DFT results

r2SCAN meta-GGA run on rosiaite-type CaSb₂O₆ finished: lattice thermal conductivity along a at 300 K by the Boltzmann equation in r2SCAN = 16.66 W/(m K), lattice thermal conductivity along b at 300 K by the Boltzmann equation in r2SCAN = 16.66 W/(m K), lattice thermal conductivity along c at 300 K by the Boltzmann equation in r2SCAN = 6.12 W/(m K), free path beyond which half of the heat is carried at 300 K by the Boltzmann equation in r2SCAN = 45.4 nm, mean lattice thermal conductivity with one isotope of each element at 300 K by the Boltzmann equation in r2SCAN = 13.31 W/(m K), share of the heat-carrying phonons' scattering that is by four-phonon collisions at 300 K by the Boltzmann equation in r2SCAN = 3.9 %
r2SCAN meta-GGA run on BeZn₃S₄ (space group No. 160) finished: lattice thermal conductivity along a at 300 K by the Boltzmann equation in r2SCAN = 19.32 W/(m K), lattice thermal conductivity along b at 300 K by the Boltzmann equation in r2SCAN = 19.32 W/(m K), lattice thermal conductivity along c at 300 K by the Boltzmann equation in r2SCAN = 16.82 W/(m K), free path beyond which half of the heat is carried at 300 K by the Boltzmann equation in r2SCAN = 156.0 nm, mean lattice thermal conductivity with one isotope of each element at 300 K by the Boltzmann equation in r2SCAN = 19.78 W/(m K), share of the heat-carrying phonons' scattering that is by four-phonon collisions at 300 K by the Boltzmann equation in r2SCAN = 11.0 %
r²SCAN+rVV10 run on GaAs finished: lattice thermal conductivity along a at 300 K by the Boltzmann equation in r2SCAN = 45.97 W/(m K), lattice thermal conductivity along b at 300 K by the Boltzmann equation in r2SCAN = 45.97 W/(m K), lattice thermal conductivity along c at 300 K by the Boltzmann equation in r2SCAN = 45.97 W/(m K), free path beyond which half of the heat is carried at 300 K by the Boltzmann equation in r2SCAN = 214.7 nm, mean lattice thermal conductivity with one isotope of each element at 300 K by the Boltzmann equation in r2SCAN = 46.99 W/(m K), share of the heat-carrying phonons' scattering that is by four-phonon collisions at 300 K by the Boltzmann equation in r2SCAN = 10.0 % [measured: thermal conductivity = 46 W/(m K) (typical value), thermal conductivity = 0.46 W/(cm K) (300 K)]
r2SCAN meta-GGA run on Zn3Ga2O6 (space group R3m) finished: lattice thermal conductivity along a at 300 K by the Boltzmann equation in r2SCAN = 10.95 W/(m K), lattice thermal conductivity along b at 300 K by the Boltzmann equation in r2SCAN = 10.95 W/(m K), lattice thermal conductivity along c at 300 K by the Boltzmann equation in r2SCAN = 9.34 W/(m K), free path beyond which half of the heat is carried at 300 K by the Boltzmann equation in r2SCAN = 26.7 nm, mean lattice thermal conductivity with one isotope of each element at 300 K by the Boltzmann equation in r2SCAN = 10.67 W/(m K), share of the heat-carrying phonons' scattering that is by four-phonon collisions at 300 K by the Boltzmann equation in r2SCAN = 8.1 %
r2SCAN meta-GGA run on Li₈SiO₆ (space group No. 185) finished: lattice thermal conductivity along a at 300 K by the Boltzmann equation in r2SCAN = 9.04 W/(m K), lattice thermal conductivity along b at 300 K by the Boltzmann equation in r2SCAN = 9.04 W/(m K), lattice thermal conductivity along c at 300 K by the Boltzmann equation in r2SCAN = 7.87 W/(m K), free path beyond which half of the heat is carried at 300 K by the Boltzmann equation in r2SCAN = 31.3 nm, mean lattice thermal conductivity with one isotope of each element at 300 K by the Boltzmann equation in r2SCAN = 8.83 W/(m K), share of the heat-carrying phonons' scattering that is by four-phonon collisions at 300 K by the Boltzmann equation in r2SCAN = 4.0 %
r2SCAN meta-GGA run on KCa2LaF8 (space group I4/mmm) finished: lattice thermal conductivity along a at 300 K by the Boltzmann equation in r2SCAN = 3.04 W/(m K), lattice thermal conductivity along b at 300 K by the Boltzmann equation in r2SCAN = 3.04 W/(m K), lattice thermal conductivity along c at 300 K by the Boltzmann equation in r2SCAN = 2.90 W/(m K), free path beyond which half of the heat is carried at 300 K by the Boltzmann equation in r2SCAN = 17.9 nm, mean lattice thermal conductivity with one isotope of each element at 300 K by the Boltzmann equation in r2SCAN = 2.99 W/(m K), share of the heat-carrying phonons' scattering that is by four-phonon collisions at 300 K by the Boltzmann equation in r2SCAN = 9.4 %
r2SCAN meta-GGA run on ZnLi₆O₄ (space group No. 137) finished: lattice thermal conductivity along a at 300 K by the Boltzmann equation in r2SCAN = 5.64 W/(m K), lattice thermal conductivity along b at 300 K by the Boltzmann equation in r2SCAN = 5.64 W/(m K), lattice thermal conductivity along c at 300 K by the Boltzmann equation in r2SCAN = 6.22 W/(m K), free path beyond which half of the heat is carried at 300 K by the Boltzmann equation in r2SCAN = 29.3 nm, mean lattice thermal conductivity with one isotope of each element at 300 K by the Boltzmann equation in r2SCAN = 5.98 W/(m K), share of the heat-carrying phonons' scattering that is by four-phonon collisions at 300 K by the Boltzmann equation in r2SCAN = 6.6 %
r²SCAN+rVV10 run on kesterite SnBeCu₂Se₄ finished: lattice thermal conductivity along a at 300 K by the Boltzmann equation in r2SCAN = 6.56 W/(m K), lattice thermal conductivity along b at 300 K by the Boltzmann equation in r2SCAN = 6.56 W/(m K), lattice thermal conductivity along c at 300 K by the Boltzmann equation in r2SCAN = 6.49 W/(m K), free path beyond which half of the heat is carried at 300 K by the Boltzmann equation in r2SCAN = 116.2 nm, mean lattice thermal conductivity with one isotope of each element at 300 K by the Boltzmann equation in r2SCAN = 6.64 W/(m K), share of the heat-carrying phonons' scattering that is by four-phonon collisions at 300 K by the Boltzmann equation in r2SCAN = 14.9 %
r²SCAN+rVV10 run on CdSr₂As₂ (space group No. 36) finished: lattice thermal conductivity along a at 300 K by the Boltzmann equation in r2SCAN = 2.64 W/(m K), lattice thermal conductivity along b at 300 K by the Boltzmann equation in r2SCAN = 1.46 W/(m K), lattice thermal conductivity along c at 300 K by the Boltzmann equation in r2SCAN = 1.87 W/(m K), free path beyond which half of the heat is carried at 300 K by the Boltzmann equation in r2SCAN = 32.5 nm, mean lattice thermal conductivity with one isotope of each element at 300 K by the Boltzmann equation in r2SCAN = 2.00 W/(m K), share of the heat-carrying phonons' scattering that is by four-phonon collisions at 300 K by the Boltzmann equation in r2SCAN = 5.0 %
r2SCAN meta-GGA run on Zn3BeO4 (space group I-42m) finished: lattice thermal conductivity along a at 300 K by the Boltzmann equation in r2SCAN = 23.79 W/(m K), lattice thermal conductivity along b at 300 K by the Boltzmann equation in r2SCAN = 23.79 W/(m K), lattice thermal conductivity along c at 300 K by the Boltzmann equation in r2SCAN = 21.60 W/(m K), free path beyond which half of the heat is carried at 300 K by the Boltzmann equation in r2SCAN = 118.5 nm, mean lattice thermal conductivity with one isotope of each element at 300 K by the Boltzmann equation in r2SCAN = 24.84 W/(m K), share of the heat-carrying phonons' scattering that is by four-phonon collisions at 300 K by the Boltzmann equation in r2SCAN = 6.0 %
r²SCAN+rVV10 run on chalcopyrite GaAgS₂ finished: lattice thermal conductivity along a at 300 K by the Boltzmann equation in r2SCAN = 0.97 W/(m K), lattice thermal conductivity along b at 300 K by the Boltzmann equation in r2SCAN = 0.97 W/(m K), lattice thermal conductivity along c at 300 K by the Boltzmann equation in r2SCAN = 0.85 W/(m K), free path beyond which half of the heat is carried at 300 K by the Boltzmann equation in r2SCAN = 5.9 nm, mean lattice thermal conductivity with one isotope of each element at 300 K by the Boltzmann equation in r2SCAN = 0.93 W/(m K), share of the heat-carrying phonons' scattering that is by four-phonon collisions at 300 K by the Boltzmann equation in r2SCAN = 34.0 % [measured: thermal conductivity = 1.5 W/(m K) (in the basal plane, 300 K), thermal conductivity = 1.4 W/(m K) (along c, 293 K)]
r²SCAN+rVV10 run on Ge2TeS2 (space group Cc) finished: lattice thermal conductivity along a at 300 K by the Boltzmann equation in r2SCAN = 0.78 W/(m K), lattice thermal conductivity along b at 300 K by the Boltzmann equation in r2SCAN = 0.78 W/(m K), lattice thermal conductivity along c at 300 K by the Boltzmann equation in r2SCAN = 0.75 W/(m K), free path beyond which half of the heat is carried at 300 K by the Boltzmann equation in r2SCAN = 13.7 nm, mean lattice thermal conductivity with one isotope of each element at 300 K by the Boltzmann equation in r2SCAN = 0.73 W/(m K), share of the heat-carrying phonons' scattering that is by four-phonon collisions at 300 K by the Boltzmann equation in r2SCAN = 19.1 %
r2SCAN meta-GGA run on wurtz-stannite SnCdLi₂S₄ finished: lattice thermal conductivity along a at 300 K by the Boltzmann equation in r2SCAN = 7.81 W/(m K), lattice thermal conductivity along b at 300 K by the Boltzmann equation in r2SCAN = 3.32 W/(m K), lattice thermal conductivity along c at 300 K by the Boltzmann equation in r2SCAN = 5.70 W/(m K), free path beyond which half of the heat is carried at 300 K by the Boltzmann equation in r2SCAN = 89.4 nm, mean lattice thermal conductivity with one isotope of each element at 300 K by the Boltzmann equation in r2SCAN = 5.78 W/(m K), share of the heat-carrying phonons' scattering that is by four-phonon collisions at 300 K by the Boltzmann equation in r2SCAN = 12.0 %
r2SCAN meta-GGA run on CdK₂O₂ (space group No. 60) finished: lattice thermal conductivity along a at 300 K by the Boltzmann equation in r2SCAN = 1.37 W/(m K), lattice thermal conductivity along b at 300 K by the Boltzmann equation in r2SCAN = 1.79 W/(m K), lattice thermal conductivity along c at 300 K by the Boltzmann equation in r2SCAN = 2.40 W/(m K), free path beyond which half of the heat is carried at 300 K by the Boltzmann equation in r2SCAN = 22.2 nm, mean lattice thermal conductivity with one isotope of each element at 300 K by the Boltzmann equation in r2SCAN = 1.86 W/(m K), share of the heat-carrying phonons' scattering that is by four-phonon collisions at 300 K by the Boltzmann equation in r2SCAN = 10.0 %
r2SCAN meta-GGA run on NaGe₂VO₆ (space group No. 15) (remark: without scattering by spins) finished: lattice thermal conductivity along a at 300 K by the Boltzmann equation in r2SCAN = 4.11 W/(m K), lattice thermal conductivity along b at 300 K by the Boltzmann equation in r2SCAN = 4.40 W/(m K), lattice thermal conductivity along c at 300 K by the Boltzmann equation in r2SCAN = 6.01 W/(m K), mean lattice thermal conductivity with one isotope of each element at 300 K by the Boltzmann equation in r2SCAN = 4.84 W/(m K), lattice thermal conductivity in its best direction at 300 K by the Boltzmann equation in r2SCAN = 6.01 W/(m K)
r2SCAN meta-GGA run on AlSiCN (space group Pmn21) finished: lattice thermal conductivity along a at 300 K by the Boltzmann equation in r2SCAN = 295.01 W/(m K), lattice thermal conductivity along b at 300 K by the Boltzmann equation in r2SCAN = 242.13 W/(m K), lattice thermal conductivity along c at 300 K by the Boltzmann equation in r2SCAN = 240.17 W/(m K), free path beyond which half of the heat is carried at 300 K by the Boltzmann equation in r2SCAN = 461.0 nm, mean lattice thermal conductivity with one isotope of each element at 300 K by the Boltzmann equation in r2SCAN = 265.88 W/(m K), share of the heat-carrying phonons' scattering that is by four-phonon collisions at 300 K by the Boltzmann equation in r2SCAN = 1.5 %
r²SCAN+rVV10 run on Sc₃YS₆ (space group No. 148) finished: lattice thermal conductivity along a at 300 K by the Boltzmann equation in r2SCAN = 3.08 W/(m K), lattice thermal conductivity along b at 300 K by the Boltzmann equation in r2SCAN = 3.08 W/(m K), lattice thermal conductivity along c at 300 K by the Boltzmann equation in r2SCAN = 3.47 W/(m K), free path beyond which half of the heat is carried at 300 K by the Boltzmann equation in r2SCAN = 68.5 nm, mean lattice thermal conductivity with one isotope of each element at 300 K by the Boltzmann equation in r2SCAN = 3.21 W/(m K), share of the heat-carrying phonons' scattering that is by four-phonon collisions at 300 K by the Boltzmann equation in r2SCAN = 6.5 %
r²SCAN+rVV10 run on Zn₂CdTe₃ (space group No. 9) finished: lattice thermal conductivity along a at 300 K by the Boltzmann equation in r2SCAN = 6.18 W/(m K), lattice thermal conductivity along b at 300 K by the Boltzmann equation in r2SCAN = 5.47 W/(m K), lattice thermal conductivity along c at 300 K by the Boltzmann equation in r2SCAN = 5.96 W/(m K), free path beyond which half of the heat is carried at 300 K by the Boltzmann equation in r2SCAN = 184.1 nm, mean lattice thermal conductivity with one isotope of each element at 300 K by the Boltzmann equation in r2SCAN = 5.97 W/(m K), share of the heat-carrying phonons' scattering that is by four-phonon collisions in r2SCAN with dispersion forces at 300 K = 17.7 %
r²SCAN+rVV10 run on chalcopyrite ZnSiSb₂ finished: lattice thermal conductivity along a at 300 K by the Boltzmann equation in r2SCAN = 21.71 W/(m K), lattice thermal conductivity along b at 300 K by the Boltzmann equation in r2SCAN = 21.71 W/(m K), lattice thermal conductivity along c at 300 K by the Boltzmann equation in r2SCAN = 20.55 W/(m K), free path beyond which half of the heat is carried at 300 K by the Boltzmann equation in r2SCAN = 441.1 nm, mean lattice thermal conductivity with one isotope of each element at 300 K by the Boltzmann equation in r2SCAN = 21.87 W/(m K), share of the heat-carrying phonons' scattering that is by four-phonon collisions at 300 K by the Boltzmann equation in r2SCAN = 15.2 %
r²SCAN+rVV10 run on GaHg₂AgTe₄ (space group No. 121) finished: lattice thermal conductivity along a at 300 K by the Boltzmann equation in r2SCAN = 0.59 W/(m K), lattice thermal conductivity along b at 300 K by the Boltzmann equation in r2SCAN = 0.59 W/(m K), lattice thermal conductivity along c at 300 K by the Boltzmann equation in r2SCAN = 0.40 W/(m K), free path beyond which half of the heat is carried at 300 K by the Boltzmann equation in r2SCAN = 9.4 nm, mean lattice thermal conductivity with one isotope of each element at 300 K by the Boltzmann equation in r2SCAN = 0.53 W/(m K), share of the heat-carrying phonons' scattering that is by four-phonon collisions at 300 K by the Boltzmann equation in r2SCAN = 38.8 %
r²SCAN+rVV10 run on ZnLiCsO₂ (space group No. 119) finished: lattice thermal conductivity along a at 300 K by the Boltzmann equation in r2SCAN = 7.99 W/(m K), lattice thermal conductivity along b at 300 K by the Boltzmann equation in r2SCAN = 7.99 W/(m K), lattice thermal conductivity along c at 300 K by the Boltzmann equation in r2SCAN = 2.23 W/(m K), free path beyond which half of the heat is carried at 300 K by the Boltzmann equation in r2SCAN = 13.1 nm, mean lattice thermal conductivity with one isotope of each element at 300 K by the Boltzmann equation in r2SCAN = 6.16 W/(m K), share of the heat-carrying phonons' scattering that is by four-phonon collisions at 300 K by the Boltzmann equation in r2SCAN = 15.2 %
r2SCAN meta-GGA run on SnMgAg₂S₄ (space group No. 111) finished: lattice thermal conductivity along a at 300 K by the Boltzmann equation in r2SCAN = 1.22 W/(m K), lattice thermal conductivity along b at 300 K by the Boltzmann equation in r2SCAN = 1.22 W/(m K), lattice thermal conductivity along c at 300 K by the Boltzmann equation in r2SCAN = 0.75 W/(m K), free path beyond which half of the heat is carried at 300 K by the Boltzmann equation in r2SCAN = 6.7 nm, mean lattice thermal conductivity with one isotope of each element at 300 K by the Boltzmann equation in r2SCAN = 1.07 W/(m K), share of the heat-carrying phonons' scattering that is by four-phonon collisions at 300 K by the Boltzmann equation in r2SCAN = 33.6 %
r2SCAN meta-GGA run on RuLaCa₂O₆ (space group No. 7) (remark: without scattering by spins) finished: lattice thermal conductivity along a at 300 K by the Boltzmann equation in r2SCAN = 2.13 W/(m K), lattice thermal conductivity along b at 300 K by the Boltzmann equation in r2SCAN = 2.19 W/(m K), lattice thermal conductivity along c at 300 K by the Boltzmann equation in r2SCAN = 2.14 W/(m K), mean lattice thermal conductivity with one isotope of each element at 300 K by the Boltzmann equation in r2SCAN = 2.17 W/(m K), lattice thermal conductivity in its best direction at 300 K by the Boltzmann equation in r2SCAN = 2.19 W/(m K)
r2SCAN meta-GGA run on Sr6CdZr(BO3)6 (space group R-3) finished: lattice thermal conductivity along a at 300 K by the Boltzmann equation in r2SCAN = 1.38 W/(m K), lattice thermal conductivity along b at 300 K by the Boltzmann equation in r2SCAN = 1.38 W/(m K), lattice thermal conductivity along c at 300 K by the Boltzmann equation in r2SCAN = 1.62 W/(m K), free path beyond which half of the heat is carried at 300 K by the Boltzmann equation in r2SCAN = 15.7 nm, mean lattice thermal conductivity with one isotope of each element at 300 K by the Boltzmann equation in r2SCAN = 1.47 W/(m K), share of the heat-carrying phonons' scattering that is by four-phonon collisions at 300 K by the Boltzmann equation in r2SCAN = 10.7 %
r2SCAN meta-GGA run on Sc₂CdS₄ (space group No. 227) finished: lattice thermal conductivity along a at 300 K by the Boltzmann equation in r2SCAN = 6.74 W/(m K), lattice thermal conductivity along b at 300 K by the Boltzmann equation in r2SCAN = 6.74 W/(m K), lattice thermal conductivity along c at 300 K by the Boltzmann equation in r2SCAN = 6.74 W/(m K), free path beyond which half of the heat is carried at 300 K by the Boltzmann equation in r2SCAN = 112.3 nm, mean lattice thermal conductivity with one isotope of each element at 300 K by the Boltzmann equation in r2SCAN = 6.79 W/(m K), share of the heat-carrying phonons' scattering that is by four-phonon collisions at 300 K by the Boltzmann equation in r2SCAN = 7.6 %
r²SCAN+rVV10 run on Mg2ZnAs2 (space group P3m1) finished: lattice thermal conductivity along a at 300 K by the Boltzmann equation in r2SCAN = 2.38 W/(m K), lattice thermal conductivity along b at 300 K by the Boltzmann equation in r2SCAN = 2.38 W/(m K), lattice thermal conductivity along c at 300 K by the Boltzmann equation in r2SCAN = 1.43 W/(m K), free path beyond which half of the heat is carried at 300 K by the Boltzmann equation in r2SCAN = 9.8 nm, mean lattice thermal conductivity with one isotope of each element at 300 K by the Boltzmann equation in r2SCAN = 2.09 W/(m K), share of the heat-carrying phonons' scattering that is by four-phonon collisions at 300 K by the Boltzmann equation in r2SCAN = 11.5 %
r2SCAN meta-GGA run on ternary skutterudite Ge3Ir2Se3 (space group R-3) finished: lattice thermal conductivity along a at 300 K by the Boltzmann equation in r2SCAN = 9.95 W/(m K), lattice thermal conductivity along b at 300 K by the Boltzmann equation in r2SCAN = 9.95 W/(m K), lattice thermal conductivity along c at 300 K by the Boltzmann equation in r2SCAN = 9.37 W/(m K), free path beyond which half of the heat is carried at 300 K by the Boltzmann equation in r2SCAN = 119.2 nm, mean lattice thermal conductivity with one isotope of each element at 300 K by the Boltzmann equation in r2SCAN = 10.02 W/(m K), share of the heat-carrying phonons' scattering that is by four-phonon collisions at 300 K by the Boltzmann equation in r2SCAN = 2.0 %
r2SCAN meta-GGA run on In₇Te₁₀ (space group No. 155) finished: lattice thermal conductivity along a at 300 K by the Boltzmann equation in r2SCAN = 0.59 W/(m K), lattice thermal conductivity along b at 300 K by the Boltzmann equation in r2SCAN = 0.59 W/(m K), lattice thermal conductivity along c at 300 K by the Boltzmann equation in r2SCAN = 0.89 W/(m K), free path beyond which half of the heat is carried at 300 K by the Boltzmann equation in r2SCAN = 70.0 nm, mean lattice thermal conductivity with one isotope of each element at 300 K by the Boltzmann equation in r2SCAN = 0.69 W/(m K), share of the heat-carrying phonons' scattering that is by four-phonon collisions at 300 K by the Boltzmann equation in r2SCAN = 22.0 %
r2SCAN meta-GGA run on Sn₃Fe₂ZnCu₆S₁₂ (space group No. 82) (remark: without scattering by spins) finished: lattice thermal conductivity along a at 300 K by the Boltzmann equation in r2SCAN = 8.14 W/(m K), lattice thermal conductivity along b at 300 K by the Boltzmann equation in r2SCAN = 8.14 W/(m K), lattice thermal conductivity along c at 300 K by the Boltzmann equation in r2SCAN = 7.08 W/(m K), mean lattice thermal conductivity with one isotope of each element at 300 K by the Boltzmann equation in r2SCAN = 7.86 W/(m K), lattice thermal conductivity in its best direction at 300 K by the Boltzmann equation in r2SCAN = 8.14 W/(m K)
r²SCAN+rVV10 run on TiKPSe₅ (space group No. 12) finished: lattice thermal conductivity along a at 300 K by the Boltzmann equation in r2SCAN = 0.41 W/(m K), lattice thermal conductivity along b at 300 K by the Boltzmann equation in r2SCAN = 0.93 W/(m K), lattice thermal conductivity along c at 300 K by the Boltzmann equation in r2SCAN = 0.49 W/(m K), free path beyond which half of the heat is carried at 300 K by the Boltzmann equation in r2SCAN = 13.5 nm, mean lattice thermal conductivity with one isotope of each element at 300 K by the Boltzmann equation in r2SCAN = 0.62 W/(m K), share of the heat-carrying phonons' scattering that is by four-phonon collisions at 300 K by the Boltzmann equation in r2SCAN = 19.9 %
r2SCAN meta-GGA run on Al₃AgAs₂Te₂ (space group No. 115) finished: lattice thermal conductivity along a at 300 K by the Boltzmann equation in r2SCAN = 3.82 W/(m K), lattice thermal conductivity along b at 300 K by the Boltzmann equation in r2SCAN = 3.82 W/(m K), lattice thermal conductivity along c at 300 K by the Boltzmann equation in r2SCAN = 1.21 W/(m K), free path beyond which half of the heat is carried at 300 K by the Boltzmann equation in r2SCAN = 16.5 nm, mean lattice thermal conductivity with one isotope of each element at 300 K by the Boltzmann equation in r2SCAN = 2.97 W/(m K), share of the heat-carrying phonons' scattering that is by four-phonon collisions at 300 K by the Boltzmann equation in r2SCAN = 20.0 %
r2SCAN meta-GGA run on AgNa₂Sb (space group No. 63) finished: lattice thermal conductivity along a at 300 K by the Boltzmann equation in r2SCAN = 1.01 W/(m K), lattice thermal conductivity along b at 300 K by the Boltzmann equation in r2SCAN = 1.09 W/(m K), lattice thermal conductivity along c at 300 K by the Boltzmann equation in r2SCAN = 1.64 W/(m K), free path beyond which half of the heat is carried at 300 K by the Boltzmann equation in r2SCAN = 18.0 nm, mean lattice thermal conductivity with one isotope of each element at 300 K by the Boltzmann equation in r2SCAN = 1.25 W/(m K), share of the heat-carrying phonons' scattering that is by four-phonon collisions at 300 K by the Boltzmann equation in r2SCAN = 13.4 %